Within PBE, RbO3Cl [R3m] (-0.8% uniaxial strain along [1-100]) is found to have a static relative permittivity of 5.
Cd2SeS [P-4m2, no. 115] was studied in PET-MAD-S 1.6+D3(BJ) (machine-learned potential), where its bulk modulus B0 equals 57 GPa.
Within PBE, AgTe [Pnma] (-3.6% biaxial strain in the (001) plane, other dimensions held) is found to have a calculated Eg (direct) of 0.342 eV. In experiments on unstrained AgTe (orthorhombic, Pnma), the band gap is 0.73 eV.
In2MnFeO6 [R3, no. 146] (on the lattice of Bi2MnFeO6) was studied in revPBE, where its total magnetic moment per atom equals 0.8 μB per atom.
Within PBEsol, BeHg3Zn2S6 [Cm] is found to have a CBM effective mass of 0.09 m₀.
Within PBE, Ti7NiSi8 [Cm] (remark: doubtful: it includes the strain energy of another functional's geometry) is found to have a formation energy of -0.6 eV/atom.
MoW [P3m1, no. 156] was studied in r²SCAN, where its ρ equals 14.28 g/cm3, its mean nearest-neighbour (NN) spacing equals 2.709 Å, its unit-cell parameter a equals 2.997 Å, its unit-cell parameter c equals 12.54 Å and its ⟨d⟩ from the Mo site to its 12 NNs equals 2.853 Å.
W3MoS2Se6 [P3m1, no. 156] was studied in PBE+D3(BJ), where its calculated bandgap equals 0.8 eV.
Within PBEsol, InAlPAs [R3m] is found to have a frequency of the lowest Γ-point optical mode (negative values denote imaginary frequencies) of 66.21 cm^-1.
B2 NiAl [Pm-3m] (at 4 GPa) was studied in r²SCAN, where its average DOS within approximately ±0.2 eV of the Fermi level equals 0.388 states/eV per atom, its avg. Fermi velocity vF equals 7.718 10⁵ m/s and its temperature of fusion (T_fus) equals 2247 K. When NiAl (Pm-3m) at ambient pressure is measured, the melting point is 1911 K.
Within PBEsol, Na3Li3CdBr8 [C2/m, no. 12] (-0.75% biaxial strain in the (100) plane) is found to have a strain energy per atom of 0.357 meV/atom and a ⟨σ∥⟩ (tension positive) of -0.315 GPa.
CdI2-type MgI2 [P-3m1] was studied in PBE+D3 (remark: doubtful), where its cell volume per atom equals 35 Å3/atom. When MgI2 (P-3m1) is measured, the volume is 34.18 Å³/atom (150 K, diffraction).
Zn2InAl3O8 [Cm, no. 8] was studied in MACE-MPA-0 (machine-learned potential), where its G_VRH equals 70.88 GPa and its modulus of elasticity (Hill average) equals 187.6 GPa.
Within PET-OMAD-S (machine-learned potential), spinel cadmium aluminum selenide is found to have a frequency of the lowest Γ-point optical mode (negative values denote imaginary frequencies) of 70.27 cm^-1.
PdCoO2 delafossite (at 6 GPa) was studied in optB88-vdW, where its calculated bandgap equals 0.0 eV. Measurements on PdCoO2 (R-3m) at ambient pressure find a band gap of 0 eV (a metal, no gap).
Mg6SeSTe4 [C222, no. 21] was studied in PBE, where its formation energy equals -1.0 eV/atom.
Sr2ScNbO6 [I4/m, no. 87] was studied in PBEsol, where its formation energy equals -3.2 eV/atom.
CsRbTeI6 [F-43m] (+1.5% uniaxial strain along [001]) was studied in PBEsol, where its strain energy per atom equals 0.319 meV/atom and its axial stress under uniaxial loading (tensile positive) equals 0.173 GPa.
Sb4S3Te3 [Immm, no. 71] (at 8 GPa) was studied in PBEsol, where its average DOS within approximately ±0.2 eV of the Fermi level equals 0.503 states/eV per atom.
Sr2HgP2 [Ibam, no. 72] was studied in PBE+D3, where its hole conductivity effective mass (directional harmonic mean) equals 0.308 m₀.
Within PET-OMat-S (machine-learned potential), TiCr3O6 [R3, no. 146] is found to have a cell volume per atom of 11 Å3/atom.
Li2NbPO6 [R3, no. 146] was studied in MACE-MPA-0 (machine-learned potential), where its formation energy equals -2.3 eV/atom.
Within HSE06@PBE, vacancy-ordered double perovskite Cs2GeCl6 [Fm-3m] is found to have a calculated Eg (direct) of 3.451 eV.
An ultrathin sheet of Sn6MgZnO8 was studied in HSE06, where its calculated Eg (direct) equals 3.657 eV.
HfTiGe2Si2 [F222] (-1.6% biaxial strain in the (010) plane) was studied in CHGNet 0.3.0 (machine-learned potential), where its strain energy per atom equals 4.365 meV/atom and its ⟨σ∥⟩ (tension positive) equals -2.544 GPa.
Cu2SnO3 [Cc, no. 9] was studied in PBE, where its ρ equals 5.523 g/cm3, its mean nearest-neighbour (NN) spacing equals 1.944 Å, its lattice parameter b equals 10.74 Å, its unit-cell parameter c equals 5.972 Å and its ⟨d⟩ from the O site to its 4 NNs equals 2.167 Å.
In2SeS [P-6m2, no. 187] was studied in LDA (remark: doubtful: it includes the strain energy of another functional's geometry), where its formation energy equals -0.5 eV/atom.
Within LDA, fluorite-type nickel disilicide (-2% uniaxial strain along [111]) is found to have an average DOS within approximately ±0.2 eV of the Fermi level of 0.290 states/eV per atom, an avg. Fermi velocity vF of 6.532 10⁵ m/s, a strain energy per atom of 3.698 meV/atom and an axial stress under uniaxial loading (tensile positive) of -4.750 GPa.
ZrNbCN [R3m, no. 160] was studied in PBE (remark: doubtful: it includes the strain energy of another functional's geometry), where its formation energy equals -1.1 eV/atom.
rutile iridium oxide (-1% uniaxial strain along [001]) was studied in r²SCAN, where its unit-cell parameter a equals 4.503 Å, its unit-cell parameter c equals 3.130 Å, its ρ equals 11.73 g/cm3, its mean nearest-neighbour (NN) spacing equals 1.958 Å, its shortest Ir nearest-neighbour distance equals 1.958 Å and its longest Ir–X distance (X = first-shell neighbor) equals 1.988 Å. Measurements on unstrained IrO2 (P42/mnm) find a density of 11.655 g/cm³. Measurements on unstrained IrO2 (rutile, P42/mnm) find a = 4.499, c = 3.155 Å.
MgPtO2 [R-3m, no. 166] (+2% uniaxial strain along [11-20]) was studied in PBE, where its average DOS within approximately ±0.2 eV of the Fermi level equals 0.841 states/eV per atom, its avg. Fermi velocity vF equals 2.452 10⁵ m/s, its strain energy per atom equals 1.325 meV/atom and its axial stress under uniaxial loading (tensile positive) equals 2.096 GPa.
Hf3Zr2CN4 [Immm] (+2.4% biaxial strain in the (001) plane) was studied in PBEsol, where its unit-cell parameter a equals 3.286 Å, its lattice parameter b equals 4.645 Å, its unit-cell parameter c equals 15.84 Å, its ρ equals 10.80 g/cm3, its mean nearest-neighbour (NN) spacing equals 2.275 Å and its shortest Zr nearest-neighbour distance equals 2.294 Å.